First-principles data

According to PBEsol+SOC, Sc2VPd3 (P2/m) has a magnetization M of 0.49 μ_B/atom.
According to WC, CdHgSeTe (Pm) (-1.6% axial strain in the [001] direction) has a theoretical bandgap of 0.00 eV.
According to vdW-DF-C09, Sc4TiVNi6 (C2/m) has an atomic volume of 14.4 Å^3/atom.
According to r2SCAN, orthorhombic NiGe (Pnma) (-3% axial strain in the [010] direction) (remark: doubtful) has an energy relative to the unstrained structure of 3.090 meV per atom.
Measurements on MgMoO4 (C2/m) find a band gap of 4.97 eV (single crystal, optical absorption edge). At the PBEsol level, MgMoO4 (I41/a) shows a theoretical minimum vertical band gap of 2.392 eV.
At the HISS level, Ti3Ge5As (C2) shows a density of states within about 0.2 eV of the Fermi energy of 0.258 states/eV per atom.
At the WC level, TaTiGe (P-62m) (remark: doubtful: the average over energy may be far from the value at the Fermi level itself, and can even change the other way) shows a density of states within about 0.2 eV of the Fermi energy of 0.760 states/eV per atom.
At the PBEsol+D3(BJ) level, Ba2Ga4Se3STe4 (Pm) shows a hole effective mass mh* harmonically averaged over directions of 0.638 m₀.
At the PBEsol level, Hf2Ti2CN3 (Pmmm) shows an atomic volume of 10.6 Å^3/atom.
According to PBEsol, Ba2Nb2O7 (C2/m) has a low-frequency dielectric constant of 8.5.
According to r2SCAN, BaAg2TiF8 (P2/m) (external pressure of 8 GPa) has a d_max from Ba to its first coordination shell of 2.716 angstrom and a volume change of -14.18 %.
At the SevenNet-l3i5 (machine-learned potential) level, TaAl2Cu (P4/mmm) shows a Voigt–Reuss–Hill shear modulus of 50.28 GPa, a VRH-averaged elastic modulus E of 135.5 GPa, an elastic constant C11 of 195.5 GPa, an elastic constant C12 of 128.1 GPa, an elastic constant C13 of 119.2 GPa and an elastic constant C33 of 211.3 GPa.
According to EAM (force field), ordered W0.8Mo0.2 (Fmmm) (ε = +2.4% along [010], all other strain components zero) has a lowest zone-center optical phonon frequency (negative if imaginary) of 76.12 1/cm.
At the HSE06 level, HfAg5 (P4/mmm) (under biaxial strain of +2% in the (001) plane) shows a density of states within about 0.2 eV of the Fermi energy of 0.512 states/eV per atom and a mean in-plane stress (negative in compression) of 1.321 GPa.
According to PET-OMat-S (machine-learned potential), IrRuCu2Al4 (Cmm2) (remark: without LO-TO splitting) has a highest Γ-point phonon frequency of 488 1/cm.
According to optB88-vdW, HfRuSn (F-43m) has a lowest zone-center optical phonon frequency (negative if imaginary) of 139.3 1/cm.
At the PBEsol level, Ba2Tl2O5 (Ima2) (+1.2% biaxial strain in the (001) plane) shows a lowest zone-center optical phonon frequency (negative if imaginary) of -231.0 1/cm.
According to LDA, NiZn3 (I4/mmm) has a theoretical bandgap of 0.00 eV.
At the PBEsol level, SrGeTeO6 (P312) shows a low-frequency dielectric constant of 9.8.
At the PET-OMAD-S+D3(BJ) (machine-learned potential) level, Mo3S2SeTe3 (Cm) shows a B0 of 73 GPa.
When AlCl3 (C2/m) at ambient pressure is measured, the volume is 22.09 Å³/atom (diffraction). At the LDA level, AlCl3 (R-3) (external pressure of 3 GPa) shows an atomic volume of 19.0 Å^3/atom.
At the SevenNet-l3i5 (machine-learned potential) level, LiRuSb2O6 (R3) (remark: doubtful: it relaxed to a cell whose proportions differ from the given one's by over 8%) shows an atomic volume of 13.2 Å^3/atom.
According to r2SCAN, LuScIn2N4 (P2/m) has a mean bond length between the Lu site and its 6 nearest neighbours of 2.325 angstrom.
According to r2SCAN+D3(BJ)-ATM, Rb2AgRhH6 (P-3m1) (-4.5% biaxial strain in the (0001) plane) has a lowest zone-center optical phonon frequency (negative if imaginary) of 40.93 1/cm, an average high-frequency dielectric constant of 3.656, a n_avg (long-wavelength limit, mean over directions) of 1.912 and an extraordinary minus ordinary refractive index of 0.392.